First-principles data

When a bromine dopant on an oxygen site (next to 2 Ta) in TaNbO5 [No. 6] (1 in 20) is calculated with DFT-LDA, the calculated max. energy gap near E_F is 1.714 eV and the calculated gap between the highest occupied and lowest unoccupied levels is 0.000 eV.
When 4H-SiC [No. 186] is calculated with PBE+D3(BJ), the calculated max. energy gap near E_F is 2.407 eV and the calculated gap between the highest occupied and lowest unoccupied levels is 2.407 eV. Experiment gives it a band gap of 3.26 eV (4H polytype).
We ran GGA-PBE on a neutral magnesium vacancy in MgCaO2 [No. 166] (28-atom cell) and found that its calculated max. energy gap near E_F is 4.723 eV and its calculated gap between the highest occupied and lowest unoccupied levels is 0.000 eV.
When chalcopyrite MgSiAs2 is calculated with LAK, the calculated max. energy gap near E_F is 1.810 eV and the calculated gap between the highest occupied and lowest unoccupied levels is 1.810 eV. As measured, it has an optical gap of 1.83 eV (at an unstated temperature).